PBE+D3 predicts that marcasite-type FeSe2 (Pnnm, No. 58) has a V/N of 16.1 Å³ per atom. Measurements on it find a volume of 16.48 Å³/atom (50 K, diffraction).
B3LYP predicts that Ni (Fm-3m, No. 225) has a V/N of 11.2 Å³ per atom. Experimentally, it has a volume of 10.94 Å³/atom (diffraction).
PBE predicts that GdSi (Pnma, No. 62) has a V/N of 22.3 Å³ per atom. In the lab, it shows a volume of 22.12 Å³/atom (diffraction).
B3LYP predicts that HoPt3 (Pm-3m, No. 221) has a V/N of 17.8 Å³ per atom. As measured, it has a volume of 16.78 Å³/atom (diffraction).
PBEsol gives cubic Li2S a V/N of 15.1 Å³ per atom. In the lab, Li2S (Fm-3m) shows a volume of 15.62 Å³/atom (diffraction).
HSE06 predicts that Sm2Mn3Sb4S12 (C2/m, No. 12) has a V/N of 22.2 Å³ per atom. Experimentally, it has a volume of 22.05 Å³/atom (293 K, diffraction).
r2SCAN0 gives DyFeO3 (Pnma, No. 62) a V/N of 11.1 Å³ per atom. Experimentally, DyFeO3 (Pnma) has a volume of 11.31 Å³/atom (293 K, diffraction).
BLYP predicts that hcp Zn (P63/mmc) (remark: it relaxed far from the starting structure) has a V/N of 18.1 Å³ per atom. In the lab, it shows a volume of 15.21 Å³/atom (diffraction).
PBEsol gives MnP-type PdGe a V/N of 15.8 Å³ per atom. Measurements on PdGe (Pnma) find a volume of 15.75 Å³/atom (diffraction).
revPBE+D3 predicts that Al2SiO4(OH)2 (Pnma) has a V/N of 8.2 Å³ per atom.
LDA predicts that ZnSb2O6 (P42/mnm) has a V/N of 11.1 Å³ per atom. As measured, it has a volume of 11.19 Å³/atom (diffraction).
RPBE gives B2 RhGa (Pm-3m) a V/N of 14.3 Å³ per atom. In experiments on it, the volume is 13.55 Å³/atom (diffraction).
optB86b-vdW gives Heusler Mn2VGa (Fm-3m) a V/N of 12.0 Å³ per atom. Experimentally, it has a volume of 14.15 Å³/atom (diffraction).
HSE06 predicts that SrGa2S4 (Fddd, No. 70) has a V/N of 23.9 Å³ per atom.
vdW-DF3-opt2 predicts that Ba2SmInTe5 (Cmc2_1, No. 36) has a V/N of 36.0 Å³ per atom. Experimentally, it has a volume of 35.76 Å³/atom (153 K, diffraction).
PET-OMATPES (a learned potential that was trained on r2SCAN), at its own relaxed structure and not DFT's predicts that rutile-type OsO2 has a V/N of 10.7 Å³ per atom. Experimentally, OsO2 (P42/mnm) has a volume of 10.75 Å³/atom (diffraction).
r2SCAN predicts that D024 TiNi3 has a V/N of 11.4 Å³ per atom. Experiment gives TiNi3 (P63/mmc) a volume of 11.67 Å³/atom (diffraction).
PBEsol, at 300 K with vibrations, on the crystal relaxed again in that gives helvine (Be3Mn4Si3O12S) a V/N of 12.2 Å³ per atom. As measured, it has a volume of 12.14 Å³/atom (diffraction).
PBE+D3 predicts that 1T-ZrS2 (P-3m1) has a V/N of 21.8 Å³ per atom.
AM05 predicts that SrGeO3 (Pm-3m, No. 221) has a V/N of 11.0 Å³ per atom. As measured, SrGeO3 (C2/c) has a volume of 15.91 Å³/atom (293 K, diffraction).
r2SCAN-L predicts that Ba3ThSe7 (Imm2) has a V/N of 31.9 Å³ per atom.
PBEsol gives t-Se a V/N of 24.1 Å³ per atom. In experiments on it, the volume is 26.10 Å³/atom (diffraction).
rev-vdW-DF2 gives chalcopyrite CdSnAs2 (I-42d, No. 122) a V/N of 28.8 Å³ per atom.
HSEsol gives lakargiite (CaZrO3) a V/N of 12.6 Å³ per atom. Experimentally, it has a volume of 12.87 Å³/atom (diffraction).
rVV10 gives CsCl-type GdRh a V/N of 21.1 Å³ per atom. In experiments on it, the volume is 20.27 Å³/atom (diffraction).
PET-MAD (a learned potential that was trained on r2SCAN), at its own relaxed structure and not DFT's gives Heusler Rh2CuSn (Fm-3m) a V/N of 14.6 Å³ per atom. Experimentally, it has a volume of 14.51 Å³/atom (diffraction).
HSE06 gives schafarzikite (FeSb2O4) a V/N of 16.1 Å³ per atom. Experimentally, it has a volume of 15.60 Å³/atom (diffraction).
r2SCAN+D4 gives Pb4V2O4(Se2O5)(SeO3)4 (Fdd2, No. 43) a V/N of 14.9 Å³ per atom. Experimentally, it has a volume of 15.07 Å³/atom (296 K, diffraction).
LDA gives Pb2O3 (P2_1/c, No. 14) a V/N of 14.9 Å³ per atom. Measurements on it find a volume of 15.28 Å³/atom (diffraction).
AFQMC predicts that Ca(OH)2 (P-3m1, No. 164) (on the r2SCAN+rVV10 structure) (remark: in a supercell of 15 atoms, carried to the infinite crystal by the RPA) has a V/N of 10.9 Å³ per atom. Experimentally, it has a volume of 10.96 Å³/atom (diffraction).
r2SCAN gives CsNO3 (P31) a V/N of 17.6 Å³ per atom. Experiment gives it a volume of 18.00 Å³/atom (diffraction).
optB88-vdW gives β-brass (CuZn) a V/N of 13.0 Å³ per atom. As measured, it has a volume of 12.77 Å³/atom (diffraction).